Computed values

LiBeBO3 (P1) by r2SCANh => volume 7.8 Å³ per atom; vs experimental value: LiBeBO3 (P-1): volume 8.54 Å³/atom (293 K, diffraction)
TlAuS2 (P21/c) by r2SCAN+rVV10 => volume 24.3 Å³ per atom
Cs2RbK(O2)2 (C2) by r2SCAN => volume 23.5 Å³ per atom
TmMn6GaGe5 (Cmm2) by r2SCAN => volume 15.3 Å³ per atom